First-principles data

Within DFT-LDA, URu2Si2 (space group I4/mmm) is found to have a length of lattice vector a of 4.072 Å and a cell parameter along the c axis of 9.406 Å. Experimentally, it has a = 4.12, c = 9.5 Å (tetragonal). YbIn3 (space group Pm-3m) was studied in MS2, where its average volume per atom equals 23.7 Å³ per atom. Experimentally, it has a volume of 24.51 Å³/atom (diffraction). Within rVV10, TiBr2 (space group P-3m1) is found to have a calculated electronic band gap of 0.06 eV. Tl2Te3 (space group Cc) was studied in HSE06, corrected for spin-orbit coupling, where its calculated smallest valence-to-conduction band separation at the same k-point equals 1.04 eV. In experiments on Tl2Te3 (C2/c), the band gap is 0.7 eV. Within revPBE+D3, Ba2BiFeS5 (space group Pnma) (remark: in its own antiferromagnetic order) is found to have a net magnetic moment μ of 0.00 μ_B/atom. Within revPBE, pyrite-type NiSe2 (space group Pa-3) is found to have an average volume per atom of 17.9 Å³ per atom. In the lab, NiSe2 (Pa-3) shows a volume of 17.65 Å³/atom (diffraction). Within DFT (PBE), CoB (space group Pnma) is found to have a length of lattice vector a of 5.168 Å, a unit-cell edge length b of 3.063 Å and a cell parameter along the c axis of 3.916 Å. Experiment gives it a = 5.25, b = 3.042, c = 3.956 Å (powder X-ray diffraction, on the paper's own axes). DyVO4 (space group I41/amd) was studied in optB88-vdW, where its average volume per atom equals 13.4 Å³ per atom. Experimentally, it has a volume of 13.42 Å³/atom (diffraction). Within AM05, HoPO4 (space group I41/amd) is found to have an elastic modulus C33 of 374 GPa, an elastic modulus C44 of 75.6 GPa and an elastic modulus C66 of 19.6 GPa. Within vdW-DF3-opt2, ErAu (space group Pm-3m) is found to have a formation energy per atom of -0.93 eV atom⁻¹. orthorhombic K2SO4 was studied in RPBE, where its formation energy per atom equals -1.73 eV atom⁻¹. In experiments on it, the formation enthalpy is -1438 kJ/mol. Within r2SCANh, 2H-WSe2 (space group P63/mmc) (using the r2SCAN-rVV10 relaxed structure) is found to have a calculated smallest valence-to-conduction band separation at the same k-point of 2.01 eV. Experimentally, it has a smallest direct gap of 1.71 eV (2H, 77 K, A exciton transition energy, exciton binding not added).